First-principles data

Task: estimate the DFT (r2SCAN) result for MnFe6Ga6 (space group Immm).
Answer: total magnetic moment per atom 1.31 Bohr magnetons per atom

Q: What does DFT (r2SCAN) give for NbPd6Au (space group P4/mmm)?
A: The calculated density is 12.49 g/cm³, the energy above the convex hull of competing phases is -21 meV atom⁻¹, the cohesive energy is 4.64 eV atom⁻¹ and the Fermi-level density of states is 0.49 per eV per atom.

Q: What does PBE0 give for YAlO3 (space group Pnma)?
A: The atomic volume is 10.1 Å3/atom.
As measured, YAlO3 (P63/mmc) has a volume of 12.34 Å³/atom (diffraction).

Q: What does r2SCAN+rVV10 give for Tm₂S₃ (space group Pnma, orthorhombic)?
A: The shear modulus μ is 51 GPa and the modulus of elasticity in tension is 130 GPa.

Task: estimate the DFT (r2SCAN) result for AuSb (space group P6₃/mmc, hexagonal).
Answer: calculated density 11.16 g/cm³, energy above the convex hull of competing phases 60 meV atom⁻¹, cohesive energy 2.97 eV atom⁻¹ and Fermi-level density of states 0.42 per eV per atom

Task: estimate the Slack's formula on r2SCAN's elastic constants result for AlSiCN (space group P3m1).
Answer: lattice thermal conductivity at 300 K from the Slack model 126.9 W m⁻¹ K⁻¹

Task: estimate the DFT (r2SCAN) result for Mg2CdZnO4 (space group I-42m).
Answer: atomic volume 12.8 Å3/atom

Q: What does DFT (r2SCAN) give for Hf₂InN (space group P6₃/mmc, hexagonal)?
A: The atomic volume is 16.7 Å3/atom.